Simulation summary

formula; space group; system; experiment; functional; remark; result
TlInCl2; P21/m; start: HSE06; -; derived from G₀W₀@HSE06; -; Eg(G0W0) − Eg(HSE06) 0.91 eV
orthorhombic SmMnB2; Pnma; compare: mixture; -; LDA; 4f moments left out; maximum local magnetic moment (LDA) 0.00 μB
Li2SnTeO6; Pnn2; -; band gap = 4.0 eV; HSE; -; theoretical band gap Eg 4.21 eV
orthorhombic CoO2H; P212121; -; -; r²SCAN+rVV10; -; magnetic moment per atom 0.00 μB per atom
monoclinic YScCl3; C2/m; -; -; HSEsol; -; "theoretical minimum direct band gap 1.34 eV; crystal density 3.17 g/cm^3"
rhombohedral PbCrO3; R-3; -; PbCrO3 (cubic perovskite, low-pressure phase, Pm-3m): bulk modulus = 59 GPa (298 K, equation-of-state fit with pressure derivative fixed at 4, high-pressure XRD); r²SCAN+rVV10; -; B0 51 GPa
orthorhombic Re2RuOs; Imm2; -; -; r²SCAN; -; "crystal density 19.40 g/cm^3; cohesive energy (E_coh) 7.46 eV per atom; density of states at the Fermi level 0.66 per eV per atom"
rhombohedral Sr8LaRh; R-3m; -; -; GGA-PBE; -; E_f -0.10 eV per atom
tetragonal Cs2PdBr4; I4/mmm; -; -; r²SCAN; -; magnetic moment per atom 0.00 μB per atom
orthorhombic BiCuSCl2; Cmcm; -; optical gap = 1.25 eV (at an unstated temperature, by diffuse reflectance, on a polycrystalline sample); r²SCAN; -; theoretical band gap Eg 0.77 eV
cubic Cs2RbBiF6; Fm-3m; -; -; HSE; -; theoretical minimum direct band gap 6.29 eV
rhombohedral FeAl3O6; R-3c; -; -; r²SCAN+U; -; volume per atom 8.9 Å³/atom
CsCuBr3; I4/mmm; -; CsCuBr3 (C2221): volume = 30.98 Å³/atom (diffraction); HSEsol; -; volume per atom 30.0 Å³/atom
EuRhPd; Imma; -; -; r²SCAN; -; E_f -0.60 eV per atom
monoclinic CuNi(TeO3)2; P21/c; -; -; r²SCAN; -; "largest atom-resolved magnetic moment 1.62 μB; saturation magnetisation μ_0M_s 0.00 T; magnetic energy difference ΔE = E_other − EFM (lowest-energy other order) -18 meV per magnetic atom"
pyrite-type RuO2; -; -; bulk modulus = 399 GPa (cubic Pa-3); r²SCAN; -; B0 267 GPa